First-principles data

Ta4NiAl11 [C222], -2% biaxial strain in the (001) plane / SevenNet-0 (machine-learned potential) / energy relative to the unstrained cell 10.14 meV/atom / mean in-plane stress, positive in tension -5.621 GPa
SiO₂ [P4₂/mnm, No. 136], lattice parameters set to GeO₂ values / DFT-PBE (remark: doubtful) / shear modulus (Hill average) 84.35 GPa / Young's modulus (Hill average) 177.8 GPa / Poisson's ratio (Hill average) 0.054 / longitudinal speed of sound in a polycrystal 7.231 km/s / transverse speed of sound in a polycrystal 4.965 km/s / elastic Debye temperature 754.2 K [lab value: unstrained SiO2 (amorphous): Poisson's ratio = 0.17, transverse speed of sound = 3.76 km/s, Debye temperature = 495 K (from elastic constants, low-temperature limit); unstrained SiO2 (amorphous, fused quartz): longitudinal speed of sound = 5968 m/s; unstrained SiO2 (amorphous, fused silica): Young's modulus = 72 GPa (fibre); unstrained SiO2 (amorphous, vitreous): shear modulus = 31 GPa (298 K)]
Al₃NPAs [P3m1, No. 156] / revTPSS (remark: doubtful: it includes the strain energy of another functional's geometry) / formation energy -0.48 eV per atom
half-Heusler YPdBi / DFT-PBEsol (remark: doubtful: the gap is so narrow that the bands may be crossed or inverted) / theoretical smallest direct gap 0.125 eV [lab value: band gap = 0.1 eV (4.6 K, scanning tunnelling spectroscopy)]
RbFeBr4 [P4/mmm] / WC (remark: doubtful: it includes the strain energy of another functional's geometry) / formation energy -0.93 eV per atom
Mg2Hg2S3Se [P3m1] / PW91 (remark: doubtful: the gap is so narrow that the bands may be crossed or inverted) / theoretical smallest direct gap 0.141 eV
ZrTi3Si4 [Pm], +1.5% shear strain between [001] and [010] / DFT-PBE / density of states within about 0.2 eV of the Fermi level 0.315 states/eV per atom / energy relative to the unstrained cell 1.527 meV/atom / shear stress 2.147 GPa
Sr₄VO₆ [R-3c, No. 167] / DFT (r2SCAN) / net magnetic moment 0.00 μB per atom
Al₃PAs₂ [Imm2, No. 44], under 1.5 GPa pressure / CHGNet 0.3.0 (machine-learned potential) (remark: without LO-TO splitting) / highest zone-center phonon frequency 319 cm⁻¹
TaH₂ [Fm-3m, No. 225] / DFT-PBEsol / density of states within about 0.2 eV of the Fermi level 0.359 states/eV per atom / mean Fermi velocity 5.468 10⁵ m/s
Al3GaN4 [Pm-3m], +2.25% biaxial strain in the (001) plane / GW (G₀W₀@PBEsol) / theoretical band gap 2.99 eV [lab value: Al0.75Ga0.25N (alloy, wurtzite, P63mc): band gap = 5.25 eV (film, 300 K, deep-UV photoluminescence)]
SbB₃N₄ [Pmm2, No. 25] / rev-vdW-DF2 / formation energy -0.09 eV per atom
Sn2Ge2SeSTe2 [Pm], +3% biaxial strain in the (001) plane / r2SCAN+rVV10 (remark: doubtful) / energy relative to the unstrained cell 9.860 meV/atom
FeZn₁₃ [C2/m, No. 12], +0.8% biaxial strain parallel to (001) / DFT-PBEsol / longest distance from Zn to its first shell of neighbours 3.088 Å / strain normal to the (001) plane -0.624 %
CaCu5-type ThNi₅ / PET-OMat-S (machine-learned potential) / lowest optical phonon at the zone centre (negative if imaginary) 65.45 cm⁻¹
BiNiO₃ [R3c, No. 161] / DFT-PBE / density of states within about 0.2 eV of the Fermi level 0.369 states/eV per atom / spin polarisation near the Fermi level 3.39 % / largest spin moment on one atom 0.546 μB [lab value: BiNiO3 (P-1): ordered moment = 1.76 μB (for Ni, 5 K, neutron powder diffraction)]
TiCo [P-6m2, No. 187] / DFT-PBEsol / density of states within about 0.2 eV of the Fermi level 1.353 states/eV per atom / mean Fermi velocity 2.230 10⁵ m/s
W₄NbC₅ [I4/mmm, No. 139] / DFT-PBE / density of states within about 0.2 eV of the Fermi level 0.474 states/eV per atom
Cd₆Se₅Te [Cm, No. 8] / MACE-MPA-0 (machine-learned potential) / shear modulus (Hill average) 13.22 GPa / Young's modulus (Hill average) 35.56 GPa / Poisson's ratio (Hill average) 0.345 / longitudinal speed of sound in a polycrystal 3.250 km/s / transverse speed of sound in a polycrystal 1.581 km/s / elastic Debye temperature 167.8 K
LiAgH₂O₂ [Pma2, No. 28] / DFT-PBEsol (remark: doubtful) / hole mass (harmonic mean over directions) 1.399 m_e
HfSnO₄ [Cmmm, No. 65], biaxially strained by +3% in the (001) plane, cell otherwise fixed / DFT-PBEsol (remark: without LO-TO splitting) / highest zone-center phonon frequency 691 cm⁻¹
rutile GeO₂ / DFT-PBEsol / formation energy -1.74 eV per atom [lab value: formation enthalpy = -580 kJ/mol (tetragonal, 298 K)]
Mo4Se7Te [Cm], +2% uniaxial strain along [001] / r2SCAN+D3(BJ) / volume 21.4 Å³ per atom
Ba₃RhVO₇ [I4mm, No. 107] / optB88-vdW / volume 14.4 Å³ per atom
ZnCl₂ [R-3m, No. 166] / rev-vdW-DF2 / density 3.552 g/cm³ / mean distance to the nearest neighbour 2.473 Å / lattice constant a 3.562 Å / lattice constant c 17.39 Å / mean distance from the Zn site to its 4 nearest neighbours 2.473 Å [lab value: ZnCl2 (phase not stated): density = 2.91 g/cm³]
HfMoN₂ [P-3m1, No. 164], under 7.5 GPa pressure / SevenNet-l3i5 (machine-learned potential) / volume 11.0 Å³ per atom
Ga₂AlP₂As [P3m1, No. 156], under 4 GPa pressure / optB88-vdW / theoretical smallest direct gap 1.673 eV
BeZn₃Te₄ [P3m1, No. 156] / DFT-PBEsol / static dielectric constant 10.3
MnPO₄ [Cmcm, No. 63], -1% biaxial strain parallel to (001) / DFT-PBE / lattice constant a 5.235 Å / lattice constant b 7.726 Å / lattice constant c 6.566 Å / density 3.749 g/cm³ / mean distance to the nearest neighbour 1.602 Å / shortest distance from P to its first shell of neighbours 1.537 Å [lab value: unstrained MnPO4 (purpurite, Pnma): density = 3.4 g/cm³]
trigonal Te [P3₁21, No. 152], -1% biaxial strain parallel to (0001) / GW (G₀W₀@PBE) / theoretical band gap 0.38 eV [lab value: unstrained Te (P3121): band gap = 0.33 eV]
Cs₃TiF₇ [P4/mbm, No. 127], -1.2% biaxial strain parallel to (001) / DFT-PBE / strain normal to the (001) plane 1.060 %
beta-InGaO₃, biaxially strained by +4.5% in the (010) plane, cell otherwise fixed / DFT-PBEsol / energy relative to the unstrained cell 44.17 meV/atom / mean in-plane stress, positive in tension 11.92 GPa